HSE06 run on LiCrGeO4 (P-4m2) finished: calculated Eg (direct) = 4.37 eV, D_calc = 4.72 g cm⁻³; vs measured: LiCrGeO4 (spinel, Fd-3m): density = 4.72 g/cm³ (X-ray density)
r²SCAN+D3 run on SbO2 (P2/c) finished: calculated Eg (direct) = 1.74 eV; vs measured: SbO2 (Pna21): band gap = 3.26 eV (powder, UV-vis absorption at room temperature)
HSE06 run on double perovskite Br₆Cs₂CuIn finished: calculated Eg (direct) = 0.44 eV
HSE06 run on monoclinic AgBiO₂ (P2₁/m, monoclinic) finished: calculated Eg (direct) = 3.08 eV, D_calc = 7.81 g cm⁻³
HSE06 run on trigonal BClO₃Si (P3̄, trigonal) finished: calculated Eg (direct) = 7.66 eV
r²SCAN run on rhombohedral LiS₂Ta (R3m, rhombohedral) finished: calculated Eg (direct) = 1.81 eV
HSE06 run on orthorhombic CsCuSe (Cmcm, orthorhombic) finished: calculated Eg (direct) = 2.91 eV
r²SCAN+U run on orthorhombic Co₂Ni₂O₈Zn (Imm2, orthorhombic) finished: calculated Eg (direct) = 1.03 eV
HSE06 run on tetragonal lead bismuth oxyiodide (PbBiO₂I) (P4/mmm, tetragonal) finished: calculated Eg (direct) = 1.99 eV
HSE06 run on YRh(BO3)2 (R-3) finished: calculated Eg (direct) = 4.04 eV
r²SCAN run on Pm4Bi2O9 (Cm) (remark: 4f levels left out) finished: calculated Eg (direct) = 2.77 eV
HSE06+D3 run on matlockite (lead chlorofluoride) (P4/nmm, tetragonal) finished: calculated Eg (direct) = 4.62 eV, D_calc = 7.29 g cm⁻³, signed distance to the hull of all other phases (positive above) = -41 meV atom⁻¹; vs measured: band gap = 5.2 eV (single crystal, reflection spectroscopy), density = 7.05 g/cm³ (tetragonal, 298 K)